triclinic CH3N3O2S [P-1, #2], pressurized to 0.5 GPa by r2SCAN+D3(BJ) => volume 10.7 Å³ per atom [expt.: CH3N3O2S (P-1) at ambient pressure: volume = 11.45 Å³/atom (120 K, diffraction)]
trigonal CsCrSO6 [P312, #149], ferromagnetic alignment by M11 => net moment 0.11 μB per atom
tetragonal AgAlSe2 [P-4m2, #115], under biaxial strain of -1.5% in the (001) plane by HSE06 => strain normal to the (001) plane 1.708 %
monoclinic Co3Ag4Cu [P2/m, #10] by r2SCAN => density of states within about 0.2 eV of the Fermi level 0.509 states/eV per atom, spin polarisation near the Fermi level -44.16 %, largest spin moment on one atom 2.068 μB
rhombohedral Li2CaMgI6 [R3, #146] by PBEsol (remark: without LO-TO splitting) => top optical phonon 260 cm⁻¹
monoclinic CBr3F3Ge [C2/m, #12], pressurized to 3 GPa by optB88-vdW => mean electron mass 1.43 electron masses
rhombohedral PdGaSn [R3m, #160] by PBEsol => volume 18.6 Å³ per atom
PrSeCl [P4/nmm] by SevenNet-0 (machine-learned potential) => energy of formation -2.09 eV per atom
tetragonal Mg5CuNi2O8 [P4/mmm, #123] by PBEsol => net moment 0.12 μB per atom
tetragonal SiC [I-4, #82] by PET-OMAD-S (machine-learned potential) => elastic constant C44 176.6 GPa, Poisson's ratio (Hill average) 0.201, Vickers hardness (empirical estimate) 21.62 GPa, longitudinal speed of sound in a polycrystal 11.09 km/s, transverse speed of sound in a polycrystal 6.784 km/s, elastic Debye temperature 1012 K [expt.: SiC (3C, F-43m): Debye temperature = 1200 K (300 K); SiC (alpha, P63mc): Knoop hardness = 2480 kgf/mm², or 24.32 GPa (abrasive grade, about 98% SiC); SiC (phase not stated): longitudinal speed of sound = 12000 m/s, or 12 km/s (ceramic, sintered, typical value), transverse speed of sound = 7.74 km/s (ceramic, SiC-B grade, density 3.23 g/cm3); SiC (α, wurtzite, P63mc): Poisson's ratio = 0.16]
Cu4In2Al2S6TeSe [P1], at 1 GPa by HSE06 => volume 21.2 Å³ per atom
orthorhombic Al3B4P5As2 [Imm2, #44] by r2SCAN => energy of formation -0.31 eV per atom
monoclinic Ag5Au3 [P2/m, #10] by r2SCAN+rVV10 => density of states within about 0.2 eV of the Fermi level 0.243 states/eV per atom
Ti3RuZn2 [I4/mmm], I4/mmm order with 67% unlike pairs by PBEsol => volume 14.6 Å³ per atom
monoclinic Pd6Ni2AgSn3 [C2/m, #12] by SG4 => density of states within about 0.4 eV of the Fermi level 0.357 states/eV per atom
monoclinic LaLuH2O2S2 [Pm, #6] by PBEsol (remark: doubtful) => hole mass (harmonic mean over directions) 0.551 m_e
monoclinic C4H3Cl2NS [P2_1/c, #14] by PET-OMAD-S+D3(BJ) (machine-learned potential) => lowest optical phonon at the zone centre (negative if imaginary) 28.74 cm⁻¹
monoclinic SrHOI [C2/m, #12] by PBEsol (remark: doubtful) => hole mass (harmonic mean over directions) 1.188 m_e
orthorhombic SrCaPt2Al6 [Amm2, #38] by HSE06 => calculated band gap 0.00 eV
hexagonal HgZnSSe [P6_3mc, #186] by r2SCAN => mean electron mass 0.07 electron masses
rhombohedral HfWTi3C5 [R3m, #160] by r2SCAN => density 8.824 g/cm³, mean distance to the nearest neighbour 2.187 Å, lattice constant a 3.110 Å, lattice constant c 38.14 Å, mean distance from the Hf site to its 6 nearest neighbours 2.263 Å
orthorhombic Li2HgGeS2Se2 [Fmm2, #42], under biaxial strain of +1% in the (001) plane by evGW0@r2SCAN => calculated smallest direct gap 2.642 eV
orthorhombic TiTaGe2Si2 [F222, #22] by r2SCAN => energy of formation -0.36 eV per atom
tetragonal HfTaO4 [P-42_1m, #113] by PET-OMat-S (machine-learned potential) (remark: without LO-TO splitting) => top optical phonon 637 cm⁻¹